Within r2SCAN+U, K3BiNi2O6 (space group C2/m) is found to have a maximum spin moment within an atomic sphere of 1.71 Bohr magnetons.
Gd2NiRhB2N2 (space group P-4m2) was studied in r2SCAN, where its maximum spin moment within an atomic sphere equals 6.89 Bohr magnetons and its energy of the most stable non-altermagnetic spin configuration with respect to the most stable altermagnetic one equals -3.0 meV per magnetic atom.
Within r2SCAN, Ba2Fe2As2N (space group C2/m) is found to have a maximum spin moment within an atomic sphere of 2.76 Bohr magnetons.
Within r2SCAN+U, Ag2CuZnF6 (space group P21/c) is found to have a maximum spin moment within an atomic sphere of 0.80 Bohr magnetons and an energy of the most stable non-altermagnetic spin configuration with respect to the most stable altermagnetic one of -1.8 meV per magnetic atom.
V6CrRh (space group Cmmm) was studied in r2SCAN, where its maximum spin moment within an atomic sphere equals 0.57 Bohr magnetons.
MgGa2V3O8 (space group C2/m) was studied in r2SCAN+U, where its maximum spin moment within an atomic sphere equals 1.84 Bohr magnetons.
Within r2SCAN, TiCrPd14 (space group P4/mmm) is found to have a maximum spin moment within an atomic sphere of 3.26 Bohr magnetons.
Ra2MnNbO6 (space group I4/mmm) was studied in r2SCAN+U, where its maximum spin moment within an atomic sphere equals 3.35 Bohr magnetons.
Within r2SCAN+U, NiGa2O4 (space group R3m) is found to have a maximum spin moment within an atomic sphere of 1.67 Bohr magnetons.
Ra2BiAmO6 (space group C2/m) was studied in r2SCAN, where its maximum spin moment within an atomic sphere equals 4.24 Bohr magnetons.
Within r2SCAN, CaC2-type GdC2 is found to have a maximum spin moment within an atomic sphere of 6.93 Bohr magnetons.
CuCo5O8 (space group R-3m) was studied in r2SCAN+U, where its maximum spin moment within an atomic sphere equals 2.42 Bohr magnetons.
layered LiCrO2 was studied in r2SCAN+U, where its maximum spin moment within an atomic sphere equals 2.41 Bohr magnetons. In the lab, LiCrO2 (R-3m) shows an ordered moment of 2.68 μB (for Cr, give or take 0.13).
Within r2SCAN+rVV10, Ca2NiIr (space group R3m) is found to have a maximum spin moment within an atomic sphere of 0.25 Bohr magnetons.
Within r2SCAN+U, MgNb4VO12 (space group P1) is found to have a maximum spin moment within an atomic sphere of 2.02 Bohr magnetons.
RbLaCu2F8 (space group I422) was studied in r2SCAN+U, where its maximum spin moment within an atomic sphere equals 0.79 Bohr magnetons and its energy of the most stable non-altermagnetic spin configuration with respect to the most stable altermagnetic one equals -0.5 meV per magnetic atom.
Within r2SCAN, FeGa2Se4 (space group I-4) is found to have a maximum spin moment within an atomic sphere of 3.35 Bohr magnetons.
Zr3Mn8Zn (space group P3m1) was studied in r2SCAN, where its maximum spin moment within an atomic sphere equals 3.34 Bohr magnetons.
Within r2SCAN, Zr6CrSi2 (space group P-62m) is found to have a maximum spin moment within an atomic sphere of 2.45 Bohr magnetons.
MgVPd6 (space group P4/mmm) was studied in r2SCAN, where its maximum spin moment within an atomic sphere equals 1.43 Bohr magnetons.
Within r2SCAN+U, CuMnSbO6 (space group P42nm) is found to have a maximum spin moment within an atomic sphere of 2.59 Bohr magnetons and an energy of the most stable non-altermagnetic spin configuration with respect to the most stable altermagnetic one of -19 meV per magnetic atom.
Within r2SCAN, MnAgAu6 (space group Amm2) is found to have a maximum spin moment within an atomic sphere of 4.40 Bohr magnetons.
Rb3Mo2Br9 (space group P63/mmc) was studied in r2SCAN+U+rVV10, where its maximum spin moment within an atomic sphere equals 2.22 Bohr magnetons and its energy of the most stable non-altermagnetic spin configuration with respect to the most stable altermagnetic one equals -3.8 meV per magnetic atom.
Gd5As2O10F (space group P1) was studied in r2SCAN, where its maximum spin moment within an atomic sphere equals 6.87 Bohr magnetons.
Rb4NaNp3O12 (space group I4/mmm) was studied in r2SCAN+U, where its maximum spin moment within an atomic sphere equals 0.91 Bohr magnetons, its avg. spin splitting (VBM − 1 eV to VBM) equals 0.022 eV, its average spin splitting in the lowest 1 eV of unoccupied states equals 0.016 eV and its energy of the most stable non-altermagnetic spin configuration with respect to the most stable altermagnetic one equals 0.1 meV per magnetic atom.
CrFeIr2 (space group P4/mmm) was studied in r2SCAN, where its maximum spin moment within an atomic sphere equals 3.11 Bohr magnetons.
Within r2SCAN+U, BiMnO4 (space group P2/c) is found to have a maximum spin moment within an atomic sphere of 2.60 Bohr magnetons.
Sr2ZnUS5 (space group Cmc21) was studied in r2SCAN, where its maximum spin moment within an atomic sphere equals 1.89 Bohr magnetons and its energy of the most stable non-altermagnetic spin configuration with respect to the most stable altermagnetic one equals -0.8 meV per magnetic atom.
TiCrCo (space group Imma) was studied in r2SCAN, where its maximum spin moment within an atomic sphere equals 1.63 Bohr magnetons, its avg. spin splitting (VBM − 1 eV to VBM) equals 0.188 eV, its average spin splitting in the lowest 1 eV of unoccupied states equals 0.13 eV and its largest transport spin polarization equals 25 %.
Within r2SCAN+rVV10, Na3LaPa2Te6 (space group C2/m) is found to have a maximum spin moment within an atomic sphere of 1.46 Bohr magnetons.
Within r2SCAN, Hf2Co3 (space group Cmce) is found to have a maximum spin moment within an atomic sphere of 1.73 Bohr magnetons and an energy of the most stable non-altermagnetic spin configuration with respect to the most stable altermagnetic one of -44 meV per magnetic atom.
HfCoPtZn (space group F-43m) was studied in r2SCAN, where its maximum spin moment within an atomic sphere equals 1.58 Bohr magnetons.